Computed values

- NdVO4 in I41/amd: rVV10 lattice constant a 7.408 Å, lattice constant c 6.511 Å [experiment: a = 7.329, c = 6.436 Å (zircon)]
- ZnCr2O4 in Fd-3m: BLYP lattice constant a 8.472 Å [experiment: a = 8.327 Å (spinel, X-ray diffraction)]
- KH3Se2O6 in Pbcn: LDA lattice constant a 15.510 Å, lattice constant b 5.948 Å, lattice constant c 6.087 Å
- Pb2(VO)3(SeO3)5 in Pnma: PBE+U lattice constant a 17.505 Å, lattice constant b 10.870 Å, lattice constant c 9.212 Å [experiment: a = 17.013, b = 10.71, c = 9.059 Å (293 K, diffraction, on the paper's own axes)]
- high-temperature GeS2: revPBE (remark: it relaxed far from the starting structure) lattice constant a 6.983 Å, lattice constant b 16.961 Å, lattice constant c 16.628 Å, cell angle β 93.39 degrees [experiment: a = 6.695, b = 16.037, c = 11.423 Å (monoclinic layered, single crystal, 300 K, single-crystal X-ray diffraction, on the paper's own axes)]
- Cu3CdTi4O12 (copper cadmium titanium oxide) in Im-3: RPBE lattice constant a 7.519 Å [experiment: a = 7.384 Å (ceramic)]
- monoclinic GeP: vdW-DF3-opt2 lattice constant a 14.933 Å, lattice constant b 3.678 Å, lattice constant c 9.147 Å, cell angle β 99.28 degrees [experiment: a = 15.14, b = 3.638, c = 9.19 Å (on the paper's own axes)]
- BiCuOSe in P4/nmm: revPBE+D3 lattice constant a 3.899 Å, lattice constant c 8.784 Å [experiment: a = 3.928, c = 8.931 Å (tetragonal layered, LaFeAsO-type, 298 K, powder XRD)]
- NaCl-type HoN: r2SCAN lattice constant a 4.850 Å [experiment: a = 4.874 Å (diffraction)]
- LaCuOTe in P4/nmm: r2SCAN+D3 lattice constant a 4.159 Å, lattice constant c 9.273 Å [experiment: a = 4.178 Å (single crystal, 153 K, single-crystal X-ray diffraction)]
- half-Heusler LaPdBi: rev-vdW-DF2 lattice constant a 6.906 Å [experiment: a = 6.82 Å]
- GGG (Gd3Ga5O12): RPBE lattice constant a 12.629 Å [experiment: a = 12.376 Å (garnet, high-purity stoichiometric)]
- Cs2AgF4 (cesium silver fluoride) in Cmce: r2SCANh lattice constant a 14.251 Å, lattice constant b 6.461 Å, lattice constant c 6.461 Å
- rhombohedral Sb in R-3m: r2SCAN+D3 lattice constant a 4.321 Å, lattice constant c 11.317 Å [experiment: a = 4.307, c = 11.273 Å (rhombohedral, hexagonal axes)]
- 2-MnP4 in P-1: revTPSS lattice constant a 5.075 Å, lattice constant b 5.787 Å, lattice constant c 5.836 Å, cell angle α 107.56 degrees, cell angle β 115.96 degrees, cell angle γ 93.91 degrees [experiment: a = 5.861, b = 5.104, c = 5.836 Å (diffraction, on the paper's own axes)]
- AlB2-type VB2 in P6/mmm: r2SCAN+D3 lattice constant a 2.973 Å, lattice constant c 2.994 Å [experiment: a = 2.998, c = 3.057 Å (AlB2 type)]
- cubic BaF2 in Fm-3m: r2SCANh lattice constant a 6.187 Å [experiment: a = 6.2 Å (cubic, 300 K)]
- K2CuNbS4 (potassium copper niobium sulfide) in Fddd: r2SCAN+rVV10 lattice constant a 5.525 Å, lattice constant b 12.969 Å, lattice constant c 22.868 Å [experiment: a = 5.585, b = 13.132, c = 23.126 Å (diffraction, on the paper's own axes)]
- CaV2O6 in C2/m: HSEsol lattice constant a 10.399 Å, lattice constant b 3.606 Å, lattice constant c 7.086 Å, cell angle β 102.05 degrees [experiment: a = 10.063, b = 3.674, c = 7.04 Å (powder, synchrotron X-ray diffraction, on the paper's own axes)]
- antimonselite (Sb2Se3): AM05 lattice constant a 12.237 Å, lattice constant b 3.976 Å, lattice constant c 11.385 Å [experiment: a = 11.788, b = 3.979, c = 11.635 Å (300 K, powder XRD, on the paper's own axes)]
- GdAlO3 perovskite in Pnma: revPBE lattice constant a 5.413 Å, lattice constant b 7.557 Å, lattice constant c 5.310 Å [experiment: a = 5.29, b = 7.44, c = 5.25 Å (powder XRD, on the paper's own axes)]
- Pd3Si in Pnma: LAK lattice constant a 6.044 Å, lattice constant b 7.690 Å, lattice constant c 5.310 Å [experiment: a = 5.735, b = 7.555, c = 5.26 Å (diffraction, on the paper's own axes)]
- LiNO3 in R-3c: PBEsol lattice constant a 4.690 Å, lattice constant c 14.977 Å [experiment: a = 4.692, c = 15.215 Å (single crystal, single-crystal X-ray diffraction)]
- TmPO4 in I41/amd: AM05 lattice constant a 6.824 Å, lattice constant c 5.933 Å [experiment: a = 6.847, c = 5.994 Å (zircon)]
- Tb4GaSbS9 in Aea2: r2SCAN lattice constant a 13.535 Å, lattice constant b 13.895 Å, lattice constant c 14.151 Å [experiment: a = 13.53, b = 13.85, c = 14.05 Å (293 K, diffraction, on the paper's own axes)]
- monoclinic InNbO4: B3LYP lattice constant a 4.874 Å, lattice constant b 5.859 Å, lattice constant c 5.195 Å, cell angle β 91.06 degrees [experiment: a = 4.836, b = 5.771, c = 5.144 Å (powder X-ray diffraction, on the paper's own axes)]
- RbFeMo2O8 in P-3m1: r2SCAN+D3 (remark: D3 may have made this false) lattice constant a 5.724 Å, lattice constant c 7.626 Å [experiment: a = 5.69, c = 7.48 Å]
- BeBr2 in Ibam: r2SCAN+D3 lattice constant a 5.524 Å, lattice constant b 10.417 Å, lattice constant c 5.521 Å [experiment: a = 5.569, b = 10.405, c = 5.543 Å (diffraction, on the paper's own axes)]
- α-MoSi2: r2SCAN+D4 lattice constant a 3.191 Å, lattice constant c 7.799 Å [experiment: a = 3.2, c = 7.85 Å (tetragonal)]
- Mn2O3 (manganese oxide) in Pbca: r2SCAN+U lattice constant a 9.476 Å, lattice constant b 9.482 Å, lattice constant c 9.443 Å [experiment: a = 9.408, b = 9.449, c = 9.374 Å (2 K, neutron powder diffraction, on the paper's own axes)]
- YbCl2 (ytterbium chloride) in Pbca: revPBE+D3 lattice constant a 6.617 Å, lattice constant b 12.842 Å, lattice constant c 6.919 Å [experiment: a = 6.7, b = 13.18, c = 6.96 Å (diffraction, on the paper's own axes)]
- RbTiO(PO4) in Pna21: revPBE lattice constant a 13.276 Å, lattice constant b 6.665 Å, lattice constant c 10.752 Å [experiment: a = 12.963, b = 6.503, c = 10.562 Å (293 K, diffraction, on the paper's own axes)]